rev-vdW-DF2 run on ScGe2SbS5 in P3m1 finished: average volume per atom = 21.4 Å³/atom
DFT-PBE run on hexagonal NbSTe in P-6m2, no. 187 finished: mean density of states in a window of roughly ±0.2 eV centred on EF = 1.126 states/eV per atom
DFT-PBE run on GeSn2S3Se3, 2D form (remark: doubtful) finished: VBM depth below vacuum = 6.29 eV
DFT-PBEsol run on cubic OsTl2Br6 in Fm-3m, no. 225 finished: crystal density = 6.964 g cm⁻³, mean distance to the closest neighbouring atom = 2.707 Å, cell length a = 10.09 Å, mean Tl-site bond distance (CN = 12) = 3.569 Å
DFT-HSE06 run on orthorhombic AgNaH2S2 in Pccm, no. 49 finished: theoretical band gap = 3.03 eV
DFT-PBE run on triclinic Al2InSb3 in P1, no. 1, +1.5% strain applied along the [001] axis (remark: doubtful: it relaxed to a cell whose proportions differ from the given one's by over 8%) finished: average volume per atom = 32.3 Å³/atom
PW91 run on monoclinic CaCdMg2O4 in Cm, no. 8 finished: theoretical lowest direct bandgap = 2.010 eV
DFT-PBEsol run on L12 PdFe3 finished: cell length a = 3.672 Å, crystal density = 9.185 g cm⁻³, mean distance to the closest neighbouring atom = 2.597 Å; vs experiment: a = 3.818 Å (diffraction)
SevenNet-0 (machine-learned potential) run on cubic Ni5Hf in F-43m, no. 216 finished: average volume per atom = 12.3 Å³/atom
MACE-MPA-0 (machine-learned potential) run on tetragonal TaWO4 in I-4m2, no. 119, p = 12 GPa, F222 before relaxation finished: average volume per atom = 11.8 Å³/atom
SevenNet-0 (machine-learned potential) run on tetragonal Zr2HfSiO8 in P-4m2, no. 115 finished: average volume per atom = 10.9 Å³/atom
DFT-PBEsol run on LuLaRu6Si4 in P6/mmm, -1% biaxial strain in the (0001) plane finished: average volume per atom = 15.8 Å³/atom
PET-OMat-S (machine-learned potential) run on orthorhombic V2ZrMoSi4 in Pmm2, no. 25 finished: bulk modulus = 149 GPa
DFT (LDA) run on trigonal ZrTe2 in P-3m1, no. 164, +0.75% equibiaxial strain in (0001) finished: mean density of states in a window of roughly ±0.2 eV centred on EF = 0.329 states/eV per atom, Fermi velocity averaged over the Fermi surface = 5.355 10⁵ m/s, strain energy Es = 0.936 meV per atom, ⟨σ∥⟩ (tension positive) = 0.698 GPa
PET-OMAD-S (machine-learned potential) run on rhombohedral B2NP in R3m, no. 160, +1.5% equibiaxial strain in (0001) finished: average volume per atom = 8.9 Å³/atom
DFT-PBE run on monoclinic InScN2 in P2/m, no. 10 (remark: doubtful: it includes the strain energy of another functional's geometry) finished: formation enthalpy = -0.74 eV per atom
DFT-HSE06 run on cubic perovskite CaSnO3 in Pm-3m finished: theoretical band gap = 3.48 eV; vs experiment: CaSnO3 (Pnma): band gap = 4.4 eV (powder, diffuse reflectance)
PBE+D3(BJ) run on tetragonal In2AsSb in P-4m2, no. 115 finished: frequency of the lowest Γ-point optical mode (negative values denote imaginary frequencies) = 37.65 1/cm
MACE-MPA-0 (machine-learned potential) run on SnIn in Imma finished: formation enthalpy = 0.02 eV per atom
SCAN run on Mg2CdCaS4 in Cm finished: reciprocal of the direction-averaged inverse hole effective mass = 1.673 m_e
DFT-PBEsol run on tetragonal GeBi2Se2Te2 in I-4m2, no. 119 finished: formation enthalpy = -0.12 eV per atom
DFT-PBEsol run on wurtzite ZnTe finished: theoretical band gap = 1.27 eV; vs experiment: ZnTe (P63mc): band gap = 2.3 eV (nanostructure, micro-photoluminescence of single nanowires at room temperature)
DFT-PBEsol run on Ta5Nb2Ru7 in P4/mmm, +4.5% biaxial strain in the (001) plane finished: theoretical band gap = 0.00 eV
PET-OMat-S (machine-learned potential) run on MgGeAs2 in Pna21 finished: polycrystalline shear modulus in the Voigt-Reuss-Hill approximation = 25.12 GPa, Young's modulus E in the Hill approximation = 64.67 GPa, VRH Poisson's ratio = 0.287, isotropic aggregate VP = 4.589 km s⁻¹, aggregate shear-wave velocity VS = 2.508 km s⁻¹, Debye temperature from elastic constants = 282.4 K
PBE+D3(BJ) run on 2H-WSe2 in P63/mmc, +1.5% biaxial strain in the (0001) plane (remark: without LO-TO splitting) finished: highest-frequency Γ mode without LO–TO splitting = 301 1/cm; vs experiment: unstrained WSe2 (P63/mmc): highest zone-centre phonon = 310 cm⁻¹ (resonant Raman scattering)
PBE+D3(BJ) run on monoclinic TiHf3S8 in P2/m, no. 10 finished: crystal density = 5.615 g cm⁻³, mean distance to the closest neighbouring atom = 2.487 Å, cell length a = 8.364 Å, lattice parameter b = 3.548 Å, cell length c = 8.390 Å, conventional unit-cell parameter β = 94.13 deg
PBE+D3(BJ) run on rhombohedral GaAl2LuO6 in R3, no. 146 finished: theoretical band gap = 4.03 eV
DFT-PBE run on orthorhombic Li6Cl5I in Cmmm, no. 65 finished: reciprocal of the direction-averaged inverse hole effective mass = 0.996 m_e
HSE06@PBE run on monoclinic NbTaY2O8 in C2, no. 5, +1.5% strain applied along the [010] axis finished: theoretical lowest direct bandgap = 5.966 eV
DFT-PBEsol run on tetragonal MoReO6 in P4mm, no. 99 finished: average volume per atom = 13.5 Å³/atom
PBE+rVV10L run on NiNbO4 in Immm, on the lattice of FeNbO4 finished: mean density of states in a window of roughly ±0.4 eV centred on EF = 0.423 states/eV per atom, largest atomic spin magnetic moment = 0.684 μ_B
DFT-PBE run on monoclinic Ge6SSe2Te3 in C2, no. 5, +1% equibiaxial strain in (001) finished: average volume per atom = 25.8 Å³/atom